| compound | space group | system | method | remark | result | experiment |
|---|---|---|---|---|---|---|
| 27R-CSi | No. 160 | - | GFN1-xTB (tight binding) | - | electron effective mass 0.57 mₑ | CSi (α, wurtzite, P63mc): electron mass 0.6 m_e |
| gadolinium scandium telluride GdScTe2 | No. 166 | - | DFT-PBEsol | - | mean carrier speed at the Fermi energy 3.002 10⁵ m/s; largest single-site spin moment (m_max) 6.676 μB | - |
| CaHfNi10 intermetallic | No. 191 | - | DFT-PBEsol | - | magnetic moment 0.21 μ_B/atom | - |
| I6PbSi | No. 5 | - | PBE+D3(BJ) | - | formation energy per atom -0.63 eV atom⁻¹ | - |
| Cs2LiMn3F12 | R-3m | - | PBE+U | - | magnetic moment 0.22 μ_B/atom | - |
| calcium cadmium cobalt oxide CaCdCo4O8 | No. 216 | at 5 GPa | hybrid DFT (HSE06) | - | calculated energy band gap 3.72 eV | - |
| C2N3Nb3Ta2 | No. 38 | +3.6% biaxial strain parallel to (001) | MACE-MPA-0 (machine-learned potential) | - | volume 11.7 Å³/atom | - |
| Sn2GeSi7 | Imm2 | - | PET-MAD-S 1.6 (machine-learned potential) | - | incompressibility 73 GPa | - |
| tantalum nitride TaN | No. 194 | - | DFT (r2SCAN) | without LO-TO splitting | highest-frequency Γ mode without LO–TO splitting 517 1/cm | - |
| Cr3Si-type GeV3 | - | - | DFT-PBE | - | near-Fermi-level density of states (DOS, window half-width ≈ 0.2 eV) 1.474 states/eV per atom | - |
| NbReS2Se2 | No. 187 | -3% biaxial strain parallel to (0001) | PBE+D3(BJ) | - | volume 18.1 Å³/atom | - |
| hcp Al | No. 194 | - | rev-vdW-DF2 | - | volume 16.8 Å³/atom | Al (Fm-3m): volume 16.41 Å³/atom (diffraction) |
| Pd2InAl3 | Fmm2 | - | optB88-vdW | - | near-Fermi-level density of states (DOS, window half-width ≈ 0.2 eV) 0.407 states/eV per atom | - |
| PbSnPAs | R3m | - | DFT-PBE | - | near-Fermi-level density of states (DOS, window half-width ≈ 0.2 eV) 0.450 states/eV per atom; mean carrier speed at the Fermi energy 6.880 10⁵ m/s | - |
| CdSeTe4Zn4 | No. 166 | - | DFT (LDA) | - | formation energy per atom -0.22 eV atom⁻¹ | - |
| C2N3Zr5 | No. 166 | -3% biaxial strain parallel to (0001) | DFT-PBEsol | - | volume 11.7 Å³/atom | - |
| NaCoZr2H11 | C2/m | - | DFT-PBE | - | average H-site bond length (first coordination sphere) 1.950 Å | - |
| Ni2Cu3Ag3 intermetallic | No. 187 | - | DFT-PBE | - | volume 14.8 Å³/atom | - |
| strontium manganese iron oxide Sr2MnFeO5 | No. 69 | - | DFT (r2SCAN) | - | magnetic moment 0.11 μ_B/atom | - |
| MoO9TeW | No. 156 | - | DFT-PBEsol | - | volume 13.6 Å³/atom | - |
| titanium tungsten carbide Ti3W3C5 | No. 8 | - | PET-OMat-S (machine-learned potential) | without LO-TO splitting | highest-frequency Γ mode without LO–TO splitting 727 1/cm | - |
| hafnium tantalum vanadium carbide Hf2Ta3V2C7 | No. 160 | +2.4% biaxial strain parallel to (0001) | DFT-PBEsol | - | near-Fermi-level density of states (DOS, window half-width ≈ 0.4 eV) 0.342 states/eV per atom; strain energy Es 21.58 meV per atom; mean in-plane normal stress in the tension-positive convention 13.25 GPa | - |
| barium calcium niobium oxide BaCaNb2O6 | No. 123 | -1.5% biaxial strain parallel to (001) | DFT-PBEsol | - | volume 12.8 Å³/atom | - |
| MgS | F-43m | - | PET-OMat-S+D3(BJ) (machine-learned potential) | - | Hill shear modulus 18.37 GPa; Hill-averaged Young's modulus 50.00 GPa; C11 73.03 GPa; C12 53.11 GPa; C44 27.66 GPa; νH 0.360 | - |
| hafnium zirconium nitride Hf4Zr3N7 | No. 166 | uniaxially strained by +0.5% along [0001] | MACE-MPA-0 (machine-learned potential) | - | strain energy Es 0.248 meV per atom; tension-positive uniaxial stress 1.324 GPa | - |
| europium strontium sulfide EuSrS2 | No. 123 | - | DFT-PBE | - | density ρ 4.749 g/cm3; ⟨dNN⟩ 2.981 Å; a 4.216 Å; c lattice constant 5.974 Å; avg. NN distance at the S site (6 neighbors) 2.983 Å | - |
| scandium yttrium indium nitride Sc3YIn2N6 | No. 12 | - | DFT-PBE | - | calculated energy band gap 0.64 eV | - |
| BaZrNi8Sn2 intermetallic | No. 65 | - | MACE-MPA-0 (machine-learned potential) | - | Hill shear modulus 46.47 GPa; Hill-averaged Young's modulus 123.5 GPa | - |
| hafnium niobium molybdenum carbide Hf2NbMoC4 | No. 160 | - | PET-OMat-S (machine-learned potential) | - | incompressibility 267 GPa | - |
| aluminum nitride AlN | - | uniaxially strained by -1.6% along [0001] | DFT-PBE | - | calculated energy band gap 3.98 eV | unstrained AlN (2H, P63mc): band gap 6.2 eV (300 K) |
| tantalum vanadium carbide Ta3VC4 | No. 47 | cell parameters taken from Ta3NbC4 | vdW-DF-cx | - | near-Fermi-level density of states (DOS, window half-width ≈ 0.2 eV) 0.423 states/eV per atom | - |
| Nd2FeScO6 | P4/mmm | on the lattice of La2FeScO6 | PBEsol+U | - | magnetic moment 0.84 μ_B/atom | - |